Computed values

* AlLiO₂ in C2/m: r2SCAN meta-GGA shear modulus G 141.7 GPa, modulus of elasticity in tension 334 GPa
* BiGdRh in P6₃mc: r2SCAN meta-GGA shear modulus G 28 GPa, modulus of elasticity in tension 77 GPa
* layered LiCoO2 in R-3m: DFT (PBE) shear modulus G 83 GPa, modulus of elasticity in tension 209 GPa [lab value: shear modulus = 80 GPa (pulse-echo ultrasound), Young's modulus = 198 GPa (pulse-echo ultrasound)]
* O₃W in R3: r²SCAN+rVV10 shear modulus G 38 GPa, modulus of elasticity in tension 91 GPa
* VW2MoB6 in Amm2: r2SCAN meta-GGA shear modulus G 202 GPa, modulus of elasticity in tension 503 GPa
* GdInPt₂ in P6₃/mmc: r2SCAN meta-GGA shear modulus G 41.7 GPa, modulus of elasticity in tension 113 GPa
* CsCl-type HfRh: DFT (PBE) shear modulus G 24.4 GPa, modulus of elasticity in tension 70 GPa
* shandite Co₃S₂Sn₂: DFT (PBE) shear modulus G 57 GPa, modulus of elasticity in tension 143 GPa
* Bi₂CuRbSSe₃ in Cmcm: r²SCAN+rVV10 shear modulus G 17.7 GPa, modulus of elasticity in tension 47 GPa
* N₂NaSb in R-3m: r2SCAN meta-GGA shear modulus G 81.5 GPa, modulus of elasticity in tension 198 GPa
* NbPt₃ in P6₃/mmc: DFT (PBE) shear modulus G 98 GPa, modulus of elasticity in tension 260 GPa
* B₂NiSc in Pnma: DFT (PBE) shear modulus G 112 GPa, modulus of elasticity in tension 276 GPa
* ScZr8Cd in P21/m: r2SCAN meta-GGA shear modulus G 41 GPa, modulus of elasticity in tension 105 GPa
* KBaTa2O6 in P4/mmm: r2SCAN meta-GGA shear modulus G 117 GPa, modulus of elasticity in tension 295 GPa
* Sc3Ni2Si3 in Cmcm: DFT (PBE) shear modulus G 74 GPa, modulus of elasticity in tension 186 GPa
* Ba2EuMg3Ag3 in Amm2: DFT (PBE) shear modulus G 12 GPa, modulus of elasticity in tension 31 GPa